First-principles data

Q: What does MACE-MPA-0 (machine-learned potential) give for Ti$_{3}$Ta$_{2}$Co$_{4}$Cu [P4mm] (remark: doubtful: it relaxed to a cell whose proportions differ from the given one's by over 8%; without LO-TO splitting)?
A: The top optical phonon is 284 cm-1.

Experiment gives TiZrO4 (alloy, Pbcn) a band gap of 3.65 eV (diffuse reflectance at room temperature).
Q: What does hybrid DFT (HSE06) give for TiZrO4 [Cmmm]?
A: The calculated smallest direct gap is 3.856 eV.